Calculated properties

(SOF3)(AsF6) [Pnma]
functional: r2SCAN+rVV10
volume: 13.2 Å³/atom
experimental value: volume = 14.15 Å³/atom (diffraction)

AlPSe₃S [P1, #1]
functional: r2SCAN+rVV10
stiffness coefficient c11: 51.1 GPa
stiffness coefficient c12: 4.0 GPa
stiffness coefficient c13: 26.8 GPa
stiffness coefficient c22: 43.9 GPa
stiffness coefficient c23: 25.6 GPa
stiffness coefficient c33: 43.5 GPa

Sc₄HfPd₅ [P4/mmm, #123]
functional: r2SCAN meta-GGA
N_3d(EF) of Sc in states/(eV·Sc atom): 0.80
N_5d(EF) of Hf in states/(eV·Hf atom): 1.15
N_4d(EF) of Pd in states/(eV·Pd atom): 0.22

Bi₂TeSeBr₂ [P3m1, #156]
functional: r2SCAN+rVV10
volume: 33.3 Å³/atom

C₃H₄CdIN₃S [P2₁/c, #14]
functional: r2SCAN+rVV10
G-modulus: 5.7 GPa
modulus of elasticity: 14.7 GPa
Poisson coefficient: 0.30
calculated density: 2.98 g/cm3
inverse volume compressibility: 11.7 GPa
A^U: 1.6

C₂₆H₂₂Bi₂Br₆S₄ [P1̄, #2]
functional: r2SCAN+rVV10
stiffness coefficient c44: 7.4 GPa
stiffness coefficient c55: 11.9 GPa
stiffness coefficient c66: 9.9 GPa
stiffness coefficient c14: 6.0 GPa
stiffness coefficient c15: 12.5 GPa
stiffness coefficient c16: 8.0 GPa

NaCrHfS₄ [P2/m, #10]
functional: HSE06 hybrid DFT
computed energy band gap: 2.16 eV

Ba4Pd3Ag [Pmm2]
functional: r2SCAN meta-GGA
reflectance dip wavelength: 420 nm
reflectivity at the dip wavelength: 41 %